Calculated properties

Within r²SCAN, cubic AlVIr₂ (Fm3̄m) is found to have an average volume per atom of 14 Å^3/atom.
Within r²SCAN, tetragonal Al₂₀MgLi₂ (I4/mmm) is found to have an average volume per atom of 16 Å^3/atom.
Within r²SCAN, trigonal PbGe₂O₆ (P3̄1m) is found to have an average volume per atom of 11 Å^3/atom.
Within r²SCAN, cubic PdRaSi (P2₁3) is found to have an average volume per atom of 26 Å^3/atom.
tetragonal Bi₂Nb₃Na (P4/mmm) was studied in r²SCAN, where its average volume per atom equals 23 Å^3/atom.
Within HSE06, beta-HfB₂O₅ is found to have an average volume per atom of 8 Å^3/atom.
Within HSE06, orthorhombic Ag₂ZrSe₂O₆F₂ (Cmce) is found to have an average volume per atom of 15 Å^3/atom. Experiment gives Ag2ZrSe2O6F2 (Cmce) a volume of 13.97 Å³/atom (293 K, diffraction).
Within r²SCAN+rVV10, hexagonal RhPdTe₃ (P6₃mc) is found to have an average volume per atom of 23 Å^3/atom.
rhombohedral Ru₃BiO₉ (R3̄) was studied in HSE06+D3, where its average volume per atom equals 13 Å^3/atom.
Within r²SCAN, tetragonal V₂GaO₄ (I4₁/amd) is found to have an average volume per atom of 10 Å^3/atom.
tetragonal CuLi₂SbS₄ (I4̄2m) was studied in r²SCAN+rVV10, where its average volume per atom equals 20 Å^3/atom.
hexagonal BiIn₂ (P6₃/mmc) was studied in r²SCAN+rVV10, where its average volume per atom equals 28 Å^3/atom.
Within r²SCAN, Mg2Pd6Be (Fm-3m) is found to have an average volume per atom of 15 Å^3/atom.
tetragonal MgThSbN (P4/nmm) was studied in r²SCAN, where its average volume per atom equals 22 Å^3/atom.
YIrSi (Pnma) was studied in r²SCAN, where its average volume per atom equals 18 Å^3/atom.
Within r²SCAN, Mo3C2 (Cmcm) is found to have an average volume per atom of 11 Å^3/atom.